DFT results

| Compound | Symmetry | System | Theory | Remark | Result | lab value |
|---|---|---|---|---|---|---|
| zinc-blende ZnS | - | (110) surface plane, d_slab = 11.4 Å | LDA | doubtful: it includes the strain energy of another functional's geometry | specific surface energy 0.8 J/m² | - |
| alpha-beryllium bromide | - | neutral vacancy on the bromine sublattice (VBr), 30-atom supercell, Be-rich conditions | r²SCAN | doubtful: it includes the strain energy of another functional's geometry | E_f 1.9 eV | - |
| CoCu2 | C2/m | - | r²SCAN | doubtful: it includes the strain energy of another functional's geometry | enthalpy of formation 0.1 eV atom⁻¹ | - |
| InGaAl3As5 | R3m | (11-20) surface plane, d_slab = 8.2 Å | PW91 | doubtful: it includes the strain energy of another functional's geometry | specific surface energy 0.6 J/m² | - |
| zinc-blende boron phosphide | - | (110) surface plane, d_slab = 9.6 Å | GGA-PBE | - | calculated smallest valence-to-conduction band gap at the same k-point 1.512 eV | BP (F-43m): smallest direct gap = 4.25 eV (film, photo- and electroreflectance) |
| H4NF | P63mc | C substituting for N, 1 in 6 | WC | - | total spin moment m_s of the cell 1 Bohr magnetons; maximum spin magnetic moment on a single atom 0.489 Bohr magnetons | - |
| MoReS3Se | Pm | sheet, 1 layer | PBE+D3(BJ) | - | average nearest-neighbour interatomic distance 2.411 Å; z_max − z_min of the atomic positions 3.471 Å; length of lattice vector a 3.128 Å; lattice parameter b 5.493 Å | - |
| Li3InGa | R3m | (11-20) surface plane, d_slab = 4.6 Å | GGA-PBE | doubtful | N(E) within ~0.2 eV of E_F 0.363 states/eV per atom | - |
| rock-salt PbSe | Fm-3m | neutral Pb vacancy, 32-atom cell | GGA-PBEsol | doubtful | total spin moment m_s of the cell 0.000 Bohr magnetons | - |
| ScIn2AlO6 | R3 | neutral interstitial lithium (Li_i), supercell of 40 atoms | GGA-PBEsol | - | displacement d_max of the most displaced host atom 0.308 Å | - |
| Bi4PO4Cl | C2/m | (010) surface plane, d_slab = 5.7 Å | GGA-PBE | doubtful | electron work function 3.6 eV | - |
| InAlSb2 | Pmn21 | - | GGA-PBEsol | - | V/N 32 Å3/atom | - |
| β-cobalt aluminide | - | neutral vacancy on the aluminum sublattice (VAl), supercell of 32 atoms | GGA-PBE | - | average outward displacement of the defect's nearest neighbors -0.009 Å; displacement d_max of the most displaced host atom 0.039 Å | - |
| CrB-type SrSi | Cmcm | (100) surface, 7.2 Å film | PBE+D3(BJ) | - | N(E) within ~0.2 eV of E_F 0.711 states/eV per atom | - |
| Ga6Te3SeS2 | - | sheet | LDA | doubtful | E_vac − E_CBM 4.0 eV | - |
| TiCrC2 | R-3m | neutral vacancy on the chromium sublattice (VCr), supercell of 28 atoms | r²SCAN | - | average outward displacement of the defect's nearest neighbors 0.032 Å; displacement d_max of the most displaced host atom 0.086 Å | - |